## ordered HfS₀.₂₅Se₀.₂₅Te₁.₅, 2D slab
r²SCAN+D3(BJ) results
calculated band gap: 0.00 eV

## intermetallic MoRu₃ (P6₃/mmc), biaxial ε_∥ = +3%, (0001) plane
LDA (VWN) results
calculated band gap: 0.00 eV

## In₂Al₄PAs₅ (Cm)
HSE06@PBE results
calculated band gap: 2.01 eV

## hafnium tantalum niobium carbide (HfTa₂NbC₄) (Pmm2)
DFT-LDA results
calculated band gap: 0.00 eV

## aluminium nitride, under uniaxial strain of -3% in the [112̄0] direction
DFT (PBE) results
calculated band gap: 4.18 eV
measured: unstrained AlN (wurtzite, P63mc): band gap = 6.28 eV (300 K)

## ordered AlSe₀.₇₅S₀.₂₅ (P3m1), -1.5% equibiaxial strain in (0001), other strain components zero
DFT-LDA results
calculated band gap: 1.13 eV

## intermetallic Pt₂In₃ (P3̄m1)
DFT (PBE) results
calculated band gap: 0.00 eV

## hexagonal gallium monotelluride (P6₃/mmc)
PBE0@PBE results
calculated band gap: 1.25 eV
measured: GaTe (P63/mmc): smallest direct gap = 1.45 eV (film, optical transmission)

## potassium sodium telluride (K₅NaTe₃) (P6̄2m)
DFT (r2SCAN) results
calculated band gap: 1.55 eV

## GaB₅N₃P₃ (P3m1)
rev-vdW-DF2 results
calculated band gap: 0.00 eV

## LaAlPAs (P3m1)
PBEsol0 results
calculated band gap: 1.28 eV

## tungsten tantalum sulfide (WTaS₄) (Pm), keeping the WReS₄ lattice
DFT-LDA results
calculated band gap: 0.00 eV

## boron nitride (Fmm2)
PBE0@PBE results
calculated band gap: 5.41 eV
measured: BN (phase not stated): band gap = 6.0 eV

## ordered W₀.₂₅Mo₀.₇₅O₃ (Pm), +2% equibiaxial strain in (001), other strain components zero
DFT (PBEsol) results
calculated band gap: 1.51 eV

## Pb2BiNbO6 (Amm2)
HSE06@PBE results
remark: doubtful: the k-points may have missed a band edge, or a crossing of bands
calculated band gap: 2.81 eV

## diantimony tritelluride (R3̄m)
HSEsol results
remark: doubtful: the step to a band edge, which was taken from another method's bands, may not hold here
calculated band gap: 0.00 eV
measured: band gap = 0.3 eV (tetradymite, 298 K)